Crystal & Symmetry & Case & Theory & Remark & Result & lab value \\
\hline
galena (lead monosulfide) & - & - & r2SCAN & doubtful: it includes the strain energy of another functional's geometry & ΔH$_f$ -0.69 eV/atom & formation enthalpy = -98 kJ/mol (give or take 0.023, at 298 K, by oxide melt solution calorimetry) \\
HfTeH2 & P4/mmm & - & PBEsol & - & unit-cell parameter a 3.871 angstrom; unit-cell parameter c 5.424 angstrom; density 6.295 g/cm^3; average nearest-neighbor distance ⟨d$_{NN}$⟩ 2.130 angstrom; average distance d$_{avg}$ from H to the 2 nearest atoms 1.935 angstrom & - \\
ScHf$_2$ZrN & Cmcm & - & PBE & - & ΔH$_f$ -0.80 eV/atom & - \\
ThSc$_3$As$_4$ & Pm$\bar{3}$m & neutral vacant As site (VAs) (next to 4 Sc and 2 Th), 32-atom supercell, elemental reference states & MACE-MPA-0 (machine-learned potential) & - & defect formation energy 3.18 eV & - \\
Hf$_3$S$_4$ & C2/m & - & PET-MAD-S 1.6 (machine-learned potential) & without LO-TO splitting & highest Γ-point phonon frequency 371 cm-1 & - \\
ordered In$_{0.5}$Ga$_{0.5}$N & Pmc2$_1$ & - & PBEsol & doubtful: it includes the strain energy of another functional's geometry & ΔH$_f$ -0.29 eV/atom & - \\
anti-Th3P4-type La$_4$Sb$_3$ & - & substitutional In on the Sb site (InSb), site fraction 1/12 & PBEsol & - & substitutional energy 1.77 eV & - \\
PdNiGe & P4/nmm & - & PBEsol & - & N(E) within ~0.4 eV of E$_F$ 0.209 states/eV per atom & - \\
ScGaO$_3$ & R32 & - & MACE-MPA-0 (machine-learned potential) & - & Hill-averaged shear modulus G$_H$ 76.43 GPa; polycrystalline Young's modulus (Hill) 200.5 GPa; elastic modulus C$_{11}$ 304.9 GPa; elastic modulus C$_{12}$ 140.8 GPa; elastic modulus C$_{13}$ 112.0 GPa; elastic modulus C$_{33}$ 264.7 GPa & - \\
ordered CdS$_{0.6}$Se$_{0.4}$(11$\bar{2}$0) & R3m & 8.5 Å thick layer & PBE & - & IP 5.88 eV & - \\
TaVN$_2$(11$\bar{2}$0) & P$\bar{6}$m2 & 5.7 Å thick layer & PBEsol & - & N(E) within ~0.2 eV of E$_F$ 0.526 states/eV per atom; electron spin polarization in an energy window around E$_F$ -5.68 %; maximum local spin moment 0.480 μ_B & - \\
AgCuAl$_2$O$_4$ & P$\bar{6}$m2 & - & vdW-DF-cx & - & lowest optical-branch frequency at the BZ center (negative for an imaginary mode) 38.09 cm-1 & - \\